[AM05] SrCu2S2 (I4/mmm, no. 139): directionally averaged hole effective mass (harmonic mean) = 1.247 m₀, Hill-averaged shear modulus G_H = 32.53 GPa, polycrystalline Young's modulus (Hill) = 85.75 GPa, C11 = 149.7 GPa, C12 = 30.53 GPa
[PW91] dhcp Au, -0.75% uniaxial strain along [0001] (remark: doubtful: the k-mesh, or the interpolation on it, may be too coarse): DOS near E_F (about ±0.2 eV) = 0.293 states/eV per atom
[DFT-PBEsol] ordered Sn0.5Si0.5O2 (Cmmm, no. 65), +2% biaxial strain in the (001) plane: static k value = 13.5
[DFT-PBE] ZnMnF4 (P4/mmm, no. 123): atomic volume = 11.4 Å^3/atom
[DFT (LDA)] Cu3Au-type MnPt3 (remark: doubtful: it includes the strain energy of another functional's geometry): formation enthalpy = -0.19 eV atom⁻¹
[MACE-MPA-0 (machine-learned potential)] δ′-NbN (P6_3/mmc, no. 194), started as P63/mmc (form 2): atomic volume = 10.9 Å^3/atom [expt.: volume 10.55 Å³/atom (diffraction)]
[Stillinger-Weber (force field)] ordered Cd0.8Zn0.2Te (R3m, no. 160): B_0 = 45 GPa
[DFT-PBE] RuNbO4 (Cmmm, no. 65), -1.2% biaxial strain in the (001) plane: unit-cell edge length a = 6.617 Å, cell length b = 6.654 Å, length of lattice vector c = 3.097 Å, calculated density = 6.283 g cm⁻³, average nearest-neighbor distance ⟨d_NN⟩ = 2.012 Å, d_min(Ru–first shell) = 2.026 Å
[DFT (LDA)] Mn6PtNiN2 (P4/mmm, no. 123): atomic volume = 9.8 Å^3/atom
[SevenNet-0 (machine-learned potential)] ordered CdSe0.5S0.5 (P-4m2, no. 115) (remark: without LO-TO splitting): highest-frequency Γ mode without LO–TO splitting = 231 1/cm
[WC] BaSrRu2O6 (Imm2), +2% biaxial strain in the (001) plane, other dimensions held: DOS near E_F (about ±0.2 eV) = 0.470 states/eV per atom, spin polarization near E_F = -15.94 %, largest atomic spin magnetic moment = 1.143 μ_B
[DFT-HSE06] BiRuAl2O6 (R3, no. 146): calculated band gap E_g = 0.00 eV
[DFT-PBE] MnZnSeTe (P3m1) (remark: not the ground state): atomic volume = 21.9 Å^3/atom
[SevenNet-l3i5+D3(BJ) (machine-learned potential)] ordered In0.5Ga0.5S0.125Se0.875 (P3m1, no. 156), -1.5% biaxial strain in the (0001) plane: elastic strain energy = 3.393 meV/atom, ⟨σ_∥⟩ (tension positive) = -1.364 GPa
[DFT-r2SCAN] HfCrC (P3m1, no. 156), on the lattice of HfMoC: calculated band gap E_g = 0.00 eV
[DFT-PBE] Ti3Bi (P6_3/mmc, no. 194), -2% biaxial strain in the (0001) plane: lattice strain Δd/d_0 of the (0001) planes = 1.641 %